cubic PtRb2I6 / PET-MAD-S 1.6 (machine-learned potential) / GH 6.18 GPa / E_Hill 15.59 GPa / elastic tensor component C11 16.70 GPa / elastic tensor component C12 8.00 GPa / elastic tensor component C44 7.82 GPa / Hill-averaged Poisson ratio 0.262
Fe2CdBa3O6 (C2/m) / SevenNet-l3i5 (machine-learned potential) / GH 44.49 GPa / E_Hill 112.1 GPa / ω_max(Γ) of the simulation cell 465.0 cm⁻¹ / Hill-averaged Poisson ratio 0.260 / longitudinal sound velocity vl (polycrystalline) 4.777 km s⁻¹ / vt (polycrystal) 2.722 km s⁻¹
zinc-blende AlAs / RPBE+D3 / GH 40.31 GPa / E_Hill 101.7 GPa / elastic tensor component C11 106.8 GPa / elastic tensor component C12 53.35 GPa / elastic tensor component C44 53.08 GPa / Hill-averaged Poisson ratio 0.262 [expt.: shear modulus = 44 GPa, Young's modulus = 116 GPa, C11 = 120.5 GPa (cubic, 298 K), C12 = 57.2 GPa (zinc blende, 300 K), C44 = 59 GPa, Poisson's ratio = 0.27]
Ga3AlSb4 (Cm) / DFT (r2SCAN) / GH 33.99 GPa / E_Hill 84.31 GPa / Hill-averaged Poisson ratio 0.240 / calculated Vickers hardness (empirical relation) 5.133 GPa / longitudinal sound velocity vl (polycrystalline) 4.385 km s⁻¹ / vt (polycrystal) 2.565 km s⁻¹
CuAu-ordered AlGaAs2 (P-4m2) / DFT (r2SCAN) / GH 46.12 GPa / E_Hill 114.6 GPa / Hill-averaged Poisson ratio 0.242 / longitudinal sound velocity vl (polycrystalline) 5.500 km s⁻¹ / vt (polycrystal) 3.208 km s⁻¹ / Debye temperature from elastic constants 373.4 K
Zn5CdS3Se3 (P3m1) / DFT-PBEsol / GH 27.61 GPa / E_Hill 72.89 GPa / elastic tensor component C11 105.2 GPa / elastic tensor component C12 50.55 GPa
Al5GaP3As3 (P3m1) / DFT-PBEsol / GH 43.30 GPa / E_Hill 109.8 GPa / elastic tensor component C11 145.2 GPa / elastic tensor component C12 50.41 GPa
tiemannite (HgSe) / PET-MAD-S 1.6 (machine-learned potential) / GH 12.63 GPa / E_Hill 34.70 GPa / elastic tensor component C11 54.32 GPa / elastic tensor component C12 41.79 GPa / elastic tensor component C44 20.11 GPa / Hill-averaged Poisson ratio 0.374 [expt.: shear modulus = 14.8 GPa (isotropic average of measured elastic constants), C11 = 62.2 GPa (zinc blende, 292 K, ultrasound), C12 = 44 GPa (cubic), C44 = 22 GPa (single crystal, 298 K), Poisson's ratio = 0.361 (isotropic average of measured elastic constants)]
AlInO3 (R3) / DFT-PBEsol / GH 86.00 GPa / E_Hill 219.4 GPa / elastic tensor component C11 349.3 GPa / elastic tensor component C12 136.3 GPa / elastic tensor component C13 72.71 GPa / elastic tensor component C33 246.2 GPa
rock-salt AlP (Fm-3m) / PET-OMat-S (machine-learned potential) / GH 53.85 GPa / E_Hill 136.0 GPa / elastic tensor component C11 198.1 GPa / elastic tensor component C12 44.37 GPa / elastic tensor component C44 42.29 GPa / Hill-averaged Poisson ratio 0.263
Bi2Sb2Se3Te3 (C2/m) / MACE-MPA-0+D3(BJ) (machine-learned potential) / GH 16.19 GPa / E_Hill 41.65 GPa / Hill-averaged Poisson ratio 0.287
B4P3N (P-43m) / PET-MAD-S 1.6 (machine-learned potential) / GH 174.5 GPa / E_Hill 400.7 GPa / ω_max(Γ) of the simulation cell 903.7 cm⁻¹ / mixing energy relative to BN and BP in the F-43m structure 379.3 meV per atom
FeMnGe4 (I422) / MACE-MPA-0 (machine-learned potential) / GH 47.85 GPa / E_Hill 121.9 GPa / elastic tensor component C11 170.0 GPa / elastic tensor component C12 43.40 GPa / elastic tensor component C13 53.30 GPa / elastic tensor component C33 168.1 GPa
TaScN2O (Cmmm) / DFT-PBE / GH 37.59 GPa / E_Hill 104.1 GPa / ω_max(Γ) of the simulation cell 849.8 cm⁻¹ / Hill-averaged Poisson ratio 0.384 / longitudinal sound velocity vl (polycrystalline) 6.083 km s⁻¹ / vt (polycrystal) 2.637 km s⁻¹
HfZr2Ti3N6 (C2/m) / SevenNet-0 (machine-learned potential) / GH 114.4 GPa / E_Hill 301.6 GPa
MnFe2 (Fmmm) / PET-OMat-S (machine-learned potential) / GH 78.76 GPa / E_Hill 204.4 GPa / Hill-averaged Poisson ratio 0.298 / longitudinal sound velocity vl (polycrystalline) 5.770 km s⁻¹ / vt (polycrystal) 3.097 km s⁻¹ / Debye temperature from elastic constants 459.8 K
Ga4As3P (P-43m) / GFN1-xTB (tight binding) / GH 29.40 GPa / E_Hill 75.93 GPa / mixing energy relative to GaAs and GaP in the F-43m structure -14.63 meV per atom / Hill-averaged Poisson ratio 0.291 / calculated Vickers hardness (empirical relation) 4.439 GPa / longitudinal sound velocity vl (polycrystalline) 4.610 km s⁻¹
Mo2S3Te (Cm) / PET-OMat-S+D3(BJ) (machine-learned potential) / GH 34.95 GPa / E_Hill 87.16 GPa / Hill-averaged Poisson ratio 0.247
GaInCu2Se4 (I-42m) / r²SCAN+rVV10 / GH 26.86 GPa / E_Hill 71.36 GPa / mixing energy relative to CuInSe2 and CuGaSe2 in the P-4m2 structure -2.212 meV per atom / Hill-averaged Poisson ratio 0.329 / longitudinal sound velocity vl (polycrystalline) 4.291 km s⁻¹ / vt (polycrystal) 2.168 km s⁻¹
MoWGeSi3 (Amm2) / DFT-PBE / GH 172.2 GPa / E_Hill 401.2 GPa
AlGa2InO6 (Cm) / MACE-MPA-0 (machine-learned potential) / GH 64.21 GPa / E_Hill 167.3 GPa / ω_max(Γ) of the simulation cell 739.7 cm⁻¹ / mixing energy relative to Ga3AlO6 and In3AlO6 in the Cm structure -10.59 meV per atom / Hill-averaged Poisson ratio 0.302 / longitudinal sound velocity vl (polycrystalline) 6.478 km s⁻¹
HgZn5S3Se3 (P3m1) / MACE-MPA-0+D3(BJ) (machine-learned potential) / GH 24.80 GPa / E_Hill 66.13 GPa / elastic tensor component C11 105.3 GPa / elastic tensor component C12 47.29 GPa / elastic tensor component C13 42.04 GPa / elastic tensor component C33 121.9 GPa
VScSr2O6 (I4/m) / CHGNet 0.3.0 (machine-learned potential) / GH 68.26 GPa / E_Hill 176.6 GPa / elastic tensor component C11 225.9 GPa / elastic tensor component C12 94.61 GPa / elastic tensor component C13 100.4 GPa / elastic tensor component C33 243.2 GPa
Co9TaTi2 (P4/mmm) / PET-OMat-S (machine-learned potential) / GH 96.65 GPa / E_Hill 248.8 GPa / elastic tensor component C11 262.9 GPa / elastic tensor component C12 160.8 GPa / elastic tensor component C13 160.6 GPa / elastic tensor component C33 260.6 GPa